Simulation summary

r²SCAN predicts that MoW₅ (C2/m, no. 12) has a volume per atom of 15.9 Å^3/atom.
MACE-MPA-0 (machine-learned potential) gives Cd₂S₃SeZn₂ (Cm, no. 8) a volume per atom of 24.0 Å^3/atom.
EAM (force field) gives Fe₄PdPt₃ (P1̄, no. 2) a volume per atom of 12.9 Å^3/atom.
MACE-MPA-0+D3(BJ) (machine-learned potential) gives Bi5SbTe4S5 (Cm) a volume per atom of 29.3 Å^3/atom.
GGA-PBEsol predicts that BaIn₄Zn (Cmcm, no. 63) has a volume per atom of 26.0 Å^3/atom.
HSE gives Cl₄Cu₂KLi (I222, no. 23) a volume per atom of 25.2 Å^3/atom.
r2SCAN+rVV10 gives AsSnTe₃ (R3m, no. 160) a volume per atom of 30.0 Å^3/atom.
r²SCAN gives GeMn₂Rh₃ (P3̄m1, no. 164) a volume per atom of 13.8 Å^3/atom.
SevenNet-0 (machine-learned potential) gives Co2GaGe (Fm-3m) a volume per atom of 12.0 Å^3/atom.
PET-OMat-S (machine-learned potential) gives Fe₅MnNiPt (Amm2, no. 38) a volume per atom of 12.5 Å^3/atom.
HSE predicts that As₂Ca₂KRb (P4mm, no. 99) has a volume per atom of 34.5 Å^3/atom.
r2SCAN+D4 predicts that C₂CuF₆O₆S₂ (P1̄, no. 2) has a volume per atom of 12.5 Å^3/atom. When it is measured, the volume is 13.02 Å³/atom (diffraction).
DFT-LDA predicts that Li₂MgS₄Si (I4̄2m, no. 121) has a volume per atom of 19.1 Å^3/atom.
r²SCAN predicts that alpha-Ti (P6₃/mmc, no. 194) has a volume per atom of 17.3 Å^3/atom. When it is measured, the volume is 17.66 Å³/atom (diffraction).
r²SCAN gives BaIn₄LaSr₂ (I4/mmm, no. 139) a volume per atom of 34.1 Å^3/atom.
GGA-PBEsol gives Au₂Y (I4/mmm, no. 139) a volume per atom of 20.2 Å^3/atom.
r²SCAN gives AgAu (P3̄m1, no. 164) a volume per atom of 17.4 Å^3/atom.
MACE-MPA-0 (machine-learned potential) predicts that Ru (R3̄m, no. 166) has a volume per atom of 13.9 Å^3/atom. When Ru (P63/mmc) is measured, the volume is 13.55 Å³/atom (diffraction).
PET-OMat-S (machine-learned potential) gives AlGa₃N₄ (Cm, no. 8) a volume per atom of 11.5 Å^3/atom.
r²SCAN gives MgPt₃ (Pm3̄m, no. 221) a volume per atom of 15.2 Å^3/atom. In the lab, MgPt3 (P4/mmm) shows a volume of 14.00 Å³/atom (diffraction).
GFN1-xTB (tight binding) gives SiGe4C3 (I-42m) a volume per atom of 15.1 Å^3/atom.
r²SCAN gives Ag₂As₃Ge₄P₃ (P1, no. 1) a volume per atom of 22.3 Å^3/atom.
PET-OMat-S (machine-learned potential) predicts that HfNiSi₂Ta (C2/m, no. 12) has a volume per atom of 14.9 Å^3/atom.
r2SCAN+D3(BJ) gives Bi₂SSb₂Te₅ (P2/m, no. 10) a volume per atom of 32.3 Å^3/atom.
r²SCAN gives Au₄MnY (P4/mmm, no. 123) a volume per atom of 18.9 Å^3/atom.
PET-OMAD-S (machine-learned potential) gives Ir₂La₂PdZn (C2/m, no. 12) a volume per atom of 18.8 Å^3/atom.
r²SCAN gives AsCa₂CdPZn (Pm, no. 6) a volume per atom of 23.6 Å^3/atom.
r²SCAN gives Ga6SbAs5 (P31m) a volume per atom of 23.7 Å^3/atom.
GGA-PBEsol gives Ge₂HgS₂ (R3̄m, no. 166) a volume per atom of 22.9 Å^3/atom.
MACE-MPA-0 (machine-learned potential) predicts that Fe₂Pt₆V (Fmmm, no. 69) has a volume per atom of 14.6 Å^3/atom.
HSE gives AlCuSeTe (I2₁2₁2₁, no. 24) a volume per atom of 24.7 Å^3/atom.
r²SCAN gives Cu₂MgSc (Fm3̄m, no. 225) a volume per atom of 16.0 Å^3/atom.